Crystal; Symmetry; Case; Functional; Remark; Result; measured
tetragonal Re2K3OBr10; I4/mmm; -1% uniaxial strain along [001]; PBEsol; -; mean transverse strain ε_trans 0.418 %; -
trigonal AlGa2NAs2; P3m1; -; PBE; -; DOS within ~0.2 eV of EF 0.104 states/eV per atom; -
trigonal Nb3SrBa2O9; P-3m1; -; PBE; -; DOS within ~0.4 eV of EF 0.257 states/eV per atom; -
orthorhombic Zn2MgO3; Cmc21; -3% uniaxial strain along [010], other dimensions held; PBEsol; doubtful; mh* (harmonic average over directions) 0.795 m_e; -
rhombohedral InKS2; R-3m; +0.75% biaxial strain in the (0001) plane; PBEsol; -; "minimum optical phonon frequency ω_min at the Γ point (imaginary modes negative) 95.80 cm-1; ⟨ε∞⟩ 5.635; long-wavelength index of refraction (isotropic average) 2.374; signed birefringence (nε − nω) -0.367"; -
ilmenite TiFeO3; R-3; -; PBEsol; -; E_f -2.30 eV per atom; formation enthalpy = -1207.1 kJ/mol (298 K)
orthorhombic WHf3O8; Pmmm; +3% biaxial strain in the (001) plane, other dimensions held; PBEsol; doubtful: the average over energy may be far from the value at the Fermi level itself, and can even change the other way; DOS within ~0.4 eV of EF 0.416 states/eV per atom; -
BaSnO2S; P4/mmm; at 4 GPa; r2SCAN; doubtful; DOS within ~0.2 eV of EF 0.043 states/eV per atom; -
trigonal Al3Ga2InN6; P3m1; -3% uniaxial strain along [0001]; PBE0@PBE; -; theoretical E_gap 3.31 eV; -
TaW4Mo3; Cmmm; -1% uniaxial strain along [010]; PET-OMat-S (machine-learned potential); -; "E_strained − E_unstrained 1.524 meV per atom; σ_uniaxial (tensile > 0) -2.999 GPa"; -
tetragonal ZnNi2Rb3F9; P4/mmm; -; PBE+U; -; V/N 14.3 Å³ per atom; -
hexagonal CrLaGe3; P63/mmc; -1% biaxial strain in the (0001) plane; PBEsol; -; "lattice parameter along the a axis 6.065 Å; unit cell dimension c 5.681 Å; ρ 7.501 g/cm^3; mean NN distance 2.577 Å; min. Cr–1NN distance 2.461 Å; maximum first-shell Cr–neighbour separation r_max 2.461 Å"; unstrained CrLaGe3 (P63/mmc): a = 6.176, c = 5.745 Å (295 K, neutron powder diffraction)